Calculated properties

Ni2Mo3O8 in P6_3mc; PBE+D3 (remark: D3 may have made this false); formation energy: -1.53 eV per atom
rock-salt ZrN in Fm-3m; SCAN; isotropic shear modulus: 157 GPa; polycrystalline elastic modulus E: 393 GPa; isotropic transverse contraction ratio: 0.252; elastic modulus C11: 558 GPa; elastic modulus C12: 117 GPa; elastic modulus C13: 117 GPa [experiment: shear modulus 157 GPa (cubic rocksalt), Young's modulus 510 GPa (fcc), Poisson's ratio 0.25, C11 471 GPa (295 K, neutron scattering), C12 88 GPa (295 K, neutron scattering)]
γ′-Ni3Al in Pm-3m; PBE+D3; elastic modulus C33: 270 GPa; elastic modulus C44: 149 GPa; elastic modulus C66: 149 GPa [experiment: C44 125.8 GPa (cubic L12, single crystal)]
orthorhombic SrHfO3 in Pnma; optB88-vdW; atomic volume: 13.8 Å³/atom
FeOCl in Pmmn; vdW-DF2, Reuss's bound, as under hydrostatic pressure; compression modulus: 29 GPa [experiment: bulk modulus 45 GPa (FeOCl type, 6 K, XRD equation of state)]
Ba2In2Se5 in Pbca; B3LYP; theoretical VBM–CBM gap: 2.55 eV
rynersonite (CaTa2O6); r2SCAN+rVV10; theoretical VBM–CBM gap: 4.13 eV [experiment: CaTa2O6 (phase not stated): band gap 4.0 eV]
Cs2CrO4 in Pnma; revPBE+D3; lattice parameter along the a axis: 8.580 Å; b: 6.423 Å; c-axis length: 11.444 Å [experiment: a = 8.363, b = 6.226, c = 11.135 Å (diffraction, on the paper's own axes)]
B2 YMg in Pm-3m; r2SCAN+rVV10; isotropic shear modulus: 25.8 GPa; polycrystalline elastic modulus E: 65.0 GPa; isotropic transverse contraction ratio: 0.258; elastic modulus C11: 59.9 GPa; elastic modulus C12: 37.3 GPa; elastic modulus C13: 37.3 GPa [experiment: shear modulus 26.8 GPa (Voigt average from measured stiffnesses), C11 53.3 GPa, C12 36.4 GPa]
half-Heusler LaPdBi; PBEsol; compression modulus: 80 GPa
In6S7 in P2_1/m, at the r²SCAN equilibrium geometry; LC-ωPBE; theoretical minimum direct band gap: 5.01 eV [experiment: band gap 0.64 eV (single crystal, electrical conductivity and Hall coefficient against temperature)]
Bi3O4Cl in C2/c; r2SCANh; lattice parameter along the a axis: 19.423 Å; b: 5.675 Å; c-axis length: 5.720 Å; crystallographic angle β: 105.24 °
Pb2V2O5(SeO3)2 in P-1; PBE0; atomic volume: 14.4 Å³/atom [experiment: volume 14.04 Å³/atom (293 K, diffraction)]
BaTm2ZnO5 in Pnma; HSE06+D3; lattice parameter along the a axis: 12.052 Å; b: 5.586 Å; c-axis length: 6.902 Å [experiment: a = 12.258, b = 5.684, c = 7.01 Å (diffraction, on the paper's own axes)]
L21 Ni2MnIn; vdW-DF3-opt2; lattice parameter along the a axis: 6.003 Å [experiment: a = 6.069 Å (L21, 298 K)]
BaGa4Se7 in Pc; r2SCAN; energy of cohesion: 3.62 eV per atom